{"formula": "rhombohedral copper chromium sulfide (CuCrS2)", "sg": "R-3m", "xc": "r²SCAN+rVV10", "V/N [A^3/atom]": 18, "measured": "CuCrS2 (R3m): volume = 16.35 Å³/atom (300 K, diffraction)"}
{"formula": "rhombohedral Cs4B6Bi5Sb6", "sg": "R3", "xc": "HSE06", "V/N [A^3/atom]": 37}